Computed values

crystal  space group  case  theory  cell volume per atom [Å³ per atom]  experiment
In2HfCl2Br4  C2/m  -  rev-vdW-DF2  30.4  -
Ba2H2AtCl  P4mm  -  DFT-r2SCAN  28.5  -
ordered Sn0.25Ge1.75Pb  P3m1  -  PET-MAD-S 1.6 (machine-learned potential)  30.1  -
Ti3RuCN  Imm2  -  DFT-PBEsol  12.2  -
TiTe  Pnma  -  DFT (LDA)  20.4  TiTe (P63/mmc): volume = 20.34 Å³/atom (diffraction)
Ti3AlCN MAX phase  P-3m1  -  r²SCAN+SOC  12.3  -
Ti6CuSn2  P-62m  -  DFT-r2SCAN  17.7  -
Cd2Hg2SeS3  C2  -  vdW-DF3-opt2  26.7  -
ordered Zn0.5Hg0.5S  P3m1  -  Stillinger-Weber (force field)  22.3  -
InGa2Al3Sb6  P3m1  at a pressure of 4 GPa  DFT-HSE06  28.2  -
TiAu5  Cmmm  at a pressure of 20 GPa  DFT-r2SCAN  15.7  -
ordered Mo0.5W0.5O2Cl2  Pm  -  r²SCAN+rVV10  23.7  -
stannite Cu2HgGeS4  -  -  MACE-MPA-0+D3(BJ) (machine-learned potential)  19.7  volume = 19.84 Å³/atom (diffraction)
ZnP2  I4_122  -  DFT-PBEsol  17.9  ZnP2 (P43212): volume = 19.82 Å³/atom (diffraction)
CaSb2SnO6  R3  -  TM  15.8  -
Hf2PTe2  C2/m  -  HSE06+D3(BJ)  22.9  -